Computed values

compound	symmetry	system	experiment	functional	cell volume per atom [Å³/atom]
CuNi₂Zr₂	C2/c	-	-	HSE06 hybrid DFT	15
B₄Cu₂Mo	Immm	-	-	PET-OMat-S (machine-learned potential)	9
Au₅Co	P4/mmm	(001)-plane biaxial strain: +0.75%	-	DFT (PBEsol)	16
AgIn₄Ni₃	Im3̄m	-	-	r2SCAN meta-GGA	16
Si₈VW₃	Cmmm	-	-	r2SCAN meta-GGA	13
NiPt₂Ta	I4/mmm	-	-	HISS+SOC	14
Au₃NaTe₄Zr	P4̄2m	(100)-plane biaxial strain: -1.2%	-	r2SCAN meta-GGA	30
Ta2V	I4/mmm	-	-	DFT (PBEsol)	16
Mg₃Tm	Pm3̄m	-	-	DFT (PBEsol)	25
chalcopyrite AgGaTe₂	-	(001)-plane biaxial strain: +0.5%	unstrained AgGaTe2 (I-42d): volume = 29.51 Å³/atom (diffraction)	r2SCAN meta-GGA	31
BaMoWO6	P312	-	-	SevenNet-l3i5 (machine-learned potential)	16
infinite-layer CuO₂Sr	P4/mmm	ε_[001] = +1.5%, uniaxial	-	DFT (PBEsol)	13
Ca₃Ge₆Mg	Pm	-	-	HSE06 hybrid DFT	27
Au₄In₃Sb₂Sn₃	R3m	(0001)-plane biaxial strain: +1%	-	DFT (PBEsol)	25
SrCd2YTe4	P2/m	-	-	r2SCAN meta-GGA	32
GeMn₃	P6₃/mmc	-	-	DFT (PBEsol)	12